At the SCAN level, rock-salt HfN (Fm-3m) (remark: without LO-TO splitting) shows a highest zone-center phonon of 497 cm⁻¹.
At the DFT-PBEsol level, InSb-IV (Cmcm) (-0.8% uniaxial strain along [001]) shows a lattice constant a of 6.022 Å, a lattice constant b of 6.256 Å, a lattice constant c of 17.14 Å, a density of 7.302 g/cm³, a mean distance to the nearest neighbour of 2.996 Å and a shortest distance from Sb to its first shell of neighbours of 2.964 Å. As measured, unstrained InSb (F-43m) has a density of 5.78 g/cm³ (300 K).
According to DFT-PBEsol, CdZn4S5 (R3m) (+2.4% biaxial strain in the (10-10) plane) has a computed smallest direct gap of 1.283 eV. In the lab, CdZn4S5 (alloy, F-43m) shows a band gap of 3.25 eV (film, 190 nm, optical absorption).
At the DFT-PBEsol level, SnSiO4 (Cmmm) (at 3 GPa) shows a volume of 9.8 Å³ per atom.
At the DFT-PBEsol level, HfNbNi2 (P4/mmm) shows a lowest optical phonon at the zone centre (negative if imaginary) of 95.99 cm⁻¹.
At the DFT (r2SCAN) level, orthorhombic CsCu2I3 (#63) (under biaxial strain of +0.75% in the (010) plane) shows a longest distance from Cs to its first shell of neighbours of 4.118 Å.
According to MACE-MPA-0 (machine-learned potential), orthorhombic LuSc2N3 (#71) ([001] axis strained uniaxially by +2.4%) has an energy relative to the unstrained cell of 8.074 meV/atom and a uniaxial stress, positive in tension of 8.777 GPa.
According to AM05, orthorhombic Ta2O5 (#59) (constrained to the V2O5 lattice) has a computed band gap of 2.45 eV. When unstrained Ta2O5 (phase not stated) is measured, the band gap is 3.9 eV.
At the r²SCAN+D3(BJ) level, In4TeSeS2 (P3m1) shows an electron effective mass of 0.11 electron masses.
According to DFT-PBEsol, GaAlNP (P3m1) (at 6 GPa) has a change in volume of -4.841 %.
According to DFT-PBEsol, LaHg (Pm-3m) (on the lattice of LaZn) has a density of states within about 0.2 eV of the Fermi level of 1.171 states/eV per atom and a mean Fermi velocity of 4.366 10⁵ m/s.
According to DFT-PBE, tetragonal SnGe2Se3 (#139) (remark: doubtful: so small a gap may close between the k-points) has a computed band gap of 0.06 eV.
At the GW (G₀W₀@PBE) level, alpha-quartz GeO2 shows a computed band gap of 5.69 eV. In experiments on GeO2 (P3121), the band gap is 6.6 eV (hexagonal, quartz type).
According to DFT-PBE, GaAlN2 (P3m1) (+0.75% biaxial strain in the (11-20) plane) has an electron effective mass of 0.22 electron masses.
At the DFT-PBEsol level, trigonal HfZrTiN3 (#156) (under biaxial strain of -0.8% in the (0001) plane) shows a density of states within about 0.4 eV of the Fermi level of 0.336 states/eV per atom, an energy relative to the unstrained cell of 2.230 meV/atom and a mean in-plane stress, positive in tension of -4.116 GPa.
At the MACE-MPA-0 (machine-learned potential) level, cubic Pb2ZrTaO6 (#225) shows a shear modulus (Hill average) of 54.59 GPa, a Young's modulus (Hill average) of 146.3 GPa, an elastic constant C11 of 253.1 GPa, an elastic constant C12 of 102.1 GPa, an elastic constant C44 of 43.83 GPa and a Poisson's ratio (Hill average) of 0.340.
At the DFT (LDA) level, Ni5AuZn6 (Pmmm) shows a density of states within about 0.4 eV of the Fermi level of 0.335 states/eV per atom.
According to LAK, tetragonal Ba2TiSnO6 (#123) ([110] axis strained uniaxially by +3%) (remark: doubtful) has a hole mass (harmonic mean over directions) of 1.320 m_e.
According to DFT-PBE, orthorhombic CoNi2Si6 (#71) has a density of states within about 0.2 eV of the Fermi level of 0.162 states/eV per atom.
At the hybrid DFT (HSE06) level, an ultrathin sheet of Sn3Ge5S4Se4 (biaxial strain ε∥ = +3%) (remark: doubtful) shows an electron affinity of 3.76 eV.
At the PW91 level, CsCl-type YRh (remark: without LO-TO splitting) shows a highest zone-center phonon of 149 cm⁻¹.
According to DFT (r2SCAN), tetragonal TiWRu2 (#123) has a formation energy of -0.30 eV per atom.
According to DFT-PBEsol, rhombohedral InGa2AlSe6 (#146) (under biaxial strain of +0.8% in the (0001) plane) has a lattice constant a of 6.625 Å, a lattice constant c of 17.57 Å, a density of 5.631 g/cm³, a mean distance to the nearest neighbour of 2.561 Å, a shortest distance from Se to its first shell of neighbours of 2.540 Å and a longest distance from Se to its first shell of neighbours of 2.807 Å.
According to PET-OMat-S+D3(BJ) (machine-learned potential), trigonal Sn2PtS6 (#164) (remark: without LO-TO splitting) has a highest zone-center phonon of 360 cm⁻¹.
At the DFT-PBEsol level, hcp Pt (P63/mmc) shows a volume of 15.2 Å³ per atom. As measured, Pt (Fm-3m) has a volume of 15.08 Å³/atom (diffraction).
At the PBE0@PBE level, trigonal Ge3Si3N8 (#159) (+3% (0001) biaxial strain, out-of-plane dimension fixed) shows a computed smallest direct gap of 5.113 eV.
At the optB88-vdW level, an ultrathin sheet of Sn3S2Se4 (biaxial strain ε∥ = +1.6%) (remark: doubtful) shows an electron affinity of 5.49 eV.
At the HSE03 level, monoclinic BiSbSeTe2 (#8) shows a computed band gap of 0.15 eV.
According to DFT-PBE, monoclinic CsRbSnBr3I3 (#5) has a formation energy of -1.35 eV per atom.
At the MEAM (force field) level, hcp Y (#194) (under biaxial strain of -1.2% in the (0001) plane) (remark: without LO-TO splitting) shows a highest zone-center phonon of 141 cm⁻¹.
At the DFT-PBEsol level, Sc7AlN8 (C2/m) (+1.2% uniaxial strain along [100]) shows a longest distance from Sc to its first shell of neighbours of 2.301 Å and a mean transverse strain of -0.257 %.
According to rev-vdW-DF2, hexagonal RuPt (#187) (pressure: 2 GPa) has a density of states within about 0.2 eV of the Fermi level of 1.409 states/eV per atom and a mean Fermi velocity of 3.570 10⁵ m/s.